First-principles data

Calculations on O6 Si2 Sn1 (C222) (at 5 GPa) with AM05 yield a computed band gap of 3.56 eV. Calculations on NpP (P63/mmc) with HSE06 yield a computed band gap of 0.00 eV. When Ag3PS4 (Pmn21) is measured, the band gap is 2.43 eV (powder, diffuse reflectance). With PBEsol, we obtain for Ag3PS4 (I-42m) a computed band gap of 0.95 eV. Calculations on C₂₃H₆F₁₀O₂S₂ (P-1) (at 2 GPa) with HSE06+D3(BJ) yield a computed band gap of 1.70 eV. Calculations on Fe1 O4 Ru1 (I4₁md) (at the lattice parameters of FeSbO₄) with LDA yield a computed band gap of 0.00 eV. With DSH, we obtain for C6H18SSi2 (C2/c) (at 2 GPa) a computed band gap of 8.25 eV. Calculations on F2 H4 Ni1 O2 (C2/m) with BEEF-vdW yield a computed band gap of 1.66 eV. Calculations on Ta5VCo10 (Immm) (+3% biaxial strain in the (001) plane, other dimensions held) with r2SCAN (remark: doubtful: it relaxed to a cell whose proportions differ from the given one's by over 8%) yield a computed band gap of 0.00 eV. Measurements on CaMoO4 (I41/a) at ambient pressure find a band gap of 3.87 eV (powder, optical band gap). With HSE06, we obtain for scheelite-type CaMoO₄ (I4₁/a) (at 2 GPa) a computed band gap of 5.03 eV. Calculations on Hf1 K2 Li2 S4 (C2/m) with DD-RSH-CAM yield a computed band gap of 3.21 eV. Calculations on La2 Mg1 O4 (Cmce) (at the lattice parameters of MgIn₂O₄) with HSE06 yield a computed band gap of 4.46 eV. With LDA, we obtain for ordered MoSe₀.₂₅Te₁.₇₅ (P3m1) ((0001) biaxial strain, ε = -1.2%) a computed band gap of 0.41 eV. Calculations on C₂₀H₁₆Br₂ (P-1) with DD-r2SCANH yield a computed band gap of 5.56 eV. Calculations on Al2 S4 Sn1 (Cmcm) with HSE06 yield a computed band gap of 0.55 eV. With HSE06, we obtain for Ir1 Ni2 Pt1 Ti2 Tl2 (P-4m2) a computed band gap of 0.00 eV. Calculations on alpha-CF₄ (C2/c) with B3LYP yield a computed band gap of 11.87 eV. With r2SCANh, we obtain for TlIBr6 (R-3m) a computed band gap of 1.93 eV. With PBEsol, we obtain for Na2NiO2 (Immm) (-0.5% biaxial strain in the (100) plane) a computed band gap of 0.55 eV. With HSE06, we obtain for As3 Ga2 In3 P2 (Cm) a computed band gap of 1.10 eV. Calculations on N1 Si1 Y3 (Pm-3m) with N12-SX yield a computed band gap of 0.00 eV. Calculations on Co2 Ta1 (Fd-3m) ((001) biaxial strain, ε = +0.75%) with HSE06 yield a computed band gap of 0.00 eV. With HSE06, we obtain for Lu3CuO6 (P-1) (-3% uniaxial strain along [010]) a computed band gap of 1.64 eV. With r2SCAN+SOC, we obtain for La2Y2PtCu3 (Pmm2) (Pmm2 order with 75% unlike pairs) a computed band gap of 0.00 eV. With WC, we obtain for Al1 Ir1 Mg1 Rh1 (F-43m) (biaxially strained by +3% in the (001) plane, cell otherwise fixed) a computed band gap of 0.00 eV. With PBEsol, we obtain for Cd1 Hg1 S1 Te1 (R3m) (biaxially strained by +2% in the (0001) plane, cell otherwise fixed) a computed band gap of 0.00 eV. With HSE06, we obtain for Mn1 Se4 Sn1 (P2/m) (spiral order, spins rotating in 90° steps) a computed band gap of 0.00 eV. Calculations on Ba1 O7 Si2 Zn2 (Cmcm) with r2SCAN yield a computed band gap of 4.01 eV. As measured, La1 O1 S1 (Cmce) has an optical gap of 2.56 eV (the onset of absorption within the sulphur pairs, at an unstated temperature, by diffuse reflectance, on a powder). Calculations on La1 O1 S1 (Cmce) with GW (G₀W₀@r2SCAN) yield a computed band gap of 3.07 eV. With HSE06, we obtain for Fe2Pd3Ni3 (Pmmm) (-3% biaxial strain in the (001) plane, other dimensions held) a computed band gap of 0.00 eV. Calculations on C₁₇H₁₅NO₄ (P1) (at 3 GPa) with DD-RSH-CAM yield a computed band gap of 4.62 eV. With PBEsol, we obtain for Hg1 Pb2 S1 Se2 (I4mm) a computed band gap of 0.00 eV. With HSE06+D3, we obtain for Ca1 Cl3 Li1 (Cmc2₁) (under +1.12% shear between [001] and [010]) a computed band gap of 6.83 eV.